Computed values

Formula, Space group, Case, experiment, Method, Remark, Result
S3 Se3 Sn2 Ti1, -, "2D sheet, -0.5% uniaxial strain along a shortest lattice vector", -, r2SCAN meta-GGA, -, mean distance to the closest neighbouring atom 2.528 angstrom; thickness between the outermost atoms 2.953 angstrom; minimum distance from S to its nearest neighbors 2.392 angstrom; maximum first-shell S–neighbour separation r_max 2.627 angstrom; lateral strain ε_lat (in-plane) 0.160 %
elemental tin, I4/mmm, -, "Sn (β, I41/amd): bulk modulus 58 GPa", DFT (PBEsol), -, bulk elastic modulus 38 GPa
Ag1 Ir8 La3, R3m, "+1.5% biaxial strain in the (0001) plane, other dimensions held", -, DFT (PBE), -, calculated band gap 0.00 eV
Cs2 F12 Mn3 Ti1, R-3m, -, -, r2SCAN meta-GGA, -, net magnetic moment μ 0.28 μB per atom
rock-salt calcium monoselenide, -, -, smallest direct gap 4.9 eV, HSE06 hybrid DFT, -, calculated min. direct gap 4.142 eV
Ca1 O4 Zn3, Pm, -, -, revPBE+D3(BJ), doubtful: it includes the strain energy of another functional's geometry, formation enthalpy -1.69 eV atom⁻¹
YSc4N5, R-3m, -1.6% biaxial strain in the (10-10) plane, -, DFT (PBEsol), -, cell parameter a 3.222 angstrom; length of lattice vector c 38.75 angstrom; density ρ 4.905 g/cm³; mean distance to the closest neighbouring atom 2.236 angstrom; minimum distance from Y to its nearest neighbors 2.332 angstrom; maximum first-shell Y–neighbour separation r_max 2.346 angstrom
C2 Ta1 Zr1, P4/mmm, -, -, DFT (PBE), -, density of states within about 0.2 eV of the Fermi energy 0.287 states/eV per atom; mean magnitude of the group velocity on the Fermi surface 7.471 10⁵ m/s